hexagonal TiZrHfN3 in P6_3mc / PET-OMat-S (machine-learned potential) (remark: without LO-TO splitting) / ω_max(Γ): 649 cm^-1
cubic tungsten triselenide in Pm-3m, +1.6% isotropic strain within the (001) plane / vdW-DF-cx (remark: doubtful: the k-mesh, or the interpolation on it, may be too coarse; without LO-TO splitting) / ω_max(Γ): 248 cm^-1
B2PSb in R3m / r2SCAN (remark: without LO-TO splitting) / ω_max(Γ): 782 cm^-1
tetragonal AlSr2BaO in P4/mmm / SevenNet-0 (machine-learned potential) (remark: without LO-TO splitting) / ω_max(Γ): 219 cm^-1
trigonal PtLaAsO6 in P312 / HSE06 (remark: without LO-TO splitting) / ω_max(Γ): 738 cm^-1
MoB in I41/amd, -0.8% biaxial strain in the (100) plane / PBEsol (remark: without LO-TO splitting) / ω_max(Γ): 692 cm^-1
RbLiTeCl6 in P312 / HISS (remark: without LO-TO splitting) / ω_max(Γ): 305 cm^-1
rhombohedral InB4NAs4 in R3m, +2.4% isotropic strain within the (10-10) plane / GFN1-xTB (tight binding) (remark: without LO-TO splitting) / ω_max(Γ): 830 cm^-1
tetragonal CoAg4 in I4/m / r2SCAN (remark: without LO-TO splitting) / ω_max(Γ): 199 cm^-1
orthorhombic InGa3PBi3 in Pmm2, in the InGa3PSb3 lattice / PBEsol (remark: without LO-TO splitting) / ω_max(Γ): 298 cm^-1
Ca2PF in Pmmn, +3% biaxial strain in the (001) plane / PBEsol (remark: without LO-TO splitting) / ω_max(Γ): 318 cm^-1
KAgTl2O2 in Cm / HSE06 (remark: without LO-TO splitting) / ω_max(Γ): 372 cm^-1
Zr2RuPd in Fm-3m / optB88-vdW (remark: without LO-TO splitting) / ω_max(Γ): 186 cm^-1
L12 trinickel silicide, shear strain of +6.75% between the [110] and [001] directions / PBEsol (remark: without LO-TO splitting) / ω_max(Γ): 359 cm^-1
zinc-blende boron phosphide in F-43m, -2% isotropic strain within the (110) plane / PBEsol (remark: without LO-TO splitting) / ω_max(Γ): 852 cm^-1; vs observed: unstrained BP (zinc blende, F-43m): highest zone-centre phonon = 794 cm⁻¹ (300 K, Raman scattering)
cubic SnTi3 in Pm-3m, (001) plane strained biaxially by +1.6%, remaining dimensions unchanged / r2SCAN (remark: without LO-TO splitting) / ω_max(Γ): 245 cm^-1